| formula | symmetry | system | experiment | method | remark | result |
|---|---|---|---|---|---|---|
| thallous chloride (TlCl) | Fm-3m | (001) slab, 9.8-Å-thick slab | bulk TlCl (Pm-3m): band gap = 3.2 eV (single crystal, luminescence excitation spectra) | PBE | - | calculated energy band gap 2.89 eV |
| PbSn4GeTe6 | C2/m | - | - | PET-OMat-S (machine-learned potential) | - | ΔH_f -0.27 eV atom⁻¹ |
| Bi2LaO4Cl | P4/mmm | neutral O self-interstitial, 32-atom supercell, referenced to the pure elements | - | PBEsol+D3(BJ) | doubtful: it includes the strain energy of another functional's geometry | formation enthalpy 1.27 eV |
| Al2GaAs3 | Imm2 | (100) slab, 8.0-Å-thick slab | - | PBE | - | electron affinity (EA) 4.15 eV |
| PbKCsO3 | P2_1/m | - | - | SevenNet-0 (machine-learned potential) | - | average volume per atom 21.9 Å³ per atom |
| Ge7Si3 | R3m | neutral Ge antisite on the Si site (site 3 of 3), Ge-rich case, periodic cell with 40 atoms | - | SCAN | doubtful: it includes the strain energy of another functional's geometry | formation enthalpy 0.04 eV |
| wurtzite silicon carbide | - | (10-10) slab, 21.4 Å slab, dangling bonds saturated with H | - | LDA | - | ionization potential (IP) 5.07 eV |
| NbTiO4 | Cmmm | (100) slab, 6.6-Å-thick slab | - | PBEsol | - | WF 4.72 eV |
| Ru2BiTiO6 | R3 | - | - | PBE | doubtful | electronic density of states near the Fermi level (within about 0.4 eV) 0.420 states/eV per atom; spin polarization near E_F -46.41 % |
| ZnHgCdTe3 | P1 | - | - | PBE+D3 | doubtful: it includes the strain energy of another functional's geometry | ΔH_f -0.31 eV atom⁻¹ |
| D022-TiGa3 | I4/mmm | - | volume = 15.75 Å³/atom (diffraction) | SevenNet-l3i5 (machine-learned potential) | - | average volume per atom 15.9 Å³ per atom |
| In3PAsSb | - | (100) film, about 9 Å thick ({100} on the underlying tetragonal axes), with Bi for the outermost As | - | PBE | - | electron affinity (EA) 3.99 eV |
| PtPdS2 | Pmm2 | (110) slab, 9.0-Å-thick slab | - | PBEsol | - | calculated minimum vertical band gap 0.325 eV |
| zirconium disilicide (ZrSi2) | Cmcm | - | - | LDA | - | electronic density of states near the Fermi level (within about 0.2 eV) 0.238 states/eV per atom |
| Sr2Cl3I | P-6m2 | - | - | r²SCAN | - | electron band mass 0.49 m_0 |
| CaF2 | I4/mmm | neutral Cu interstitial, under +1% of biaxial strain in the (001) plane, 24-atom cell | undoped CaF2 (Fm-3m): band gap = 11.8 eV | WC | - | calculated widest DOS gap near the Fermi level E_F 1.851 eV; calculated occupied-unoccupied gap 0.250 eV |
| BiSb3Se6 | - | neutral Se vacancy (site 1 of 6) in a sheet, 20-atom supercell, referenced to the pure elements | - | PBE | doubtful: it includes the strain energy of another functional's geometry | formation enthalpy 1.40 eV |
| Ca3BN3 | P4/mmm | - | - | PBEsol | - | ΔH_f -1.14 eV atom⁻¹ |
| Al2GaInP4 | Cm | (010) slab, 9.8-Å-thick slab | - | PBE | - | calculated minimum vertical band gap 1.325 eV |
| hcp yttrium | - | neutral Y self-interstitial, 36-atom supercell, referenced to the pure elements | - | r²SCAN | - | formation enthalpy 2.41 eV |
| layered MoLiO2 | R-3m | (11-20) slab, 4.1-Å-thick slab | - | revPBE | - | WF 2.86 eV |
| magnesium chromite (MgCr2O4) | I4_1/amd | Li dopant on a Mg site, 1 of 4 replaced | - | TPSS | doubtful | cell spin magnetic moment 0.000 μ_B; highest spin moment of any atom 2.659 μ_B |
| AgTlSe | Pnma | (010) surface, 9.2 Å film | - | PBEsol | - | electron affinity (EA) 3.74 eV |
| 3R-molybdenum(IV) sulfide | - | atomically thin sheet, number of layers: 2 | MoS2 (P63/mmc): electron affinity = 4 eV | HSE06@PBE | doubtful | electron affinity (EA) 3.87 eV |
| HgCd2S3 | P3m1 | - | - | r²SCAN | - | c44 13.99 GPa; VRH Poisson's ratio 0.376; aggregate compressional wave velocity V_P 3.803 km s⁻¹; transverse sound velocity v_t of the polycrystalline aggregate 1.696 km s⁻¹; θ_D from elastic constants 193.2 K |
| HfN | P63/mmc | - | HfN (Fm-3m): volume = 11.53 Å³/atom (diffraction) | PBEsol | - | average volume per atom 11.4 Å³ per atom |
| NbTaC2 | C2/m | (100) slab, 4.4-Å-thick slab | - | r²SCAN | - | WF 3.15 eV |
| W2S3Se | Cm | atomically thin sheet, number of layers: 2 | - | rev-vdW-DF2 | - | energy of cleavage 0.45 J m⁻² |
| Al2RhRu | P4/mmm | - | - | PBEsol | - | electronic density of states near the Fermi level (within about 0.4 eV) 0.401 states/eV per atom; Voigt–Reuss–Hill shear modulus 120.5 GPa; Young's modulus (Voigt–Reuss–Hill average) 304.9 GPa; c11 364.0 GPa; c12 144.8 GPa; c13 140.3 GPa |
| ZnMg3O4 | R-3m | neutral O vacancy (next to 3 Mg and 3 Zn), 32-atom supercell, referenced to the pure elements | - | MACE-MPA-0 (machine-learned potential) | - | formation enthalpy 5.64 eV |
| BiMg2 | Amm2 | (010) slab, 5.3-Å-thick slab | - | PBEsol | - | WF 3.26 eV |
| MgCaH4 | P2_1/m | - | - | PBE | - | ΔH_f -0.35 eV atom⁻¹ |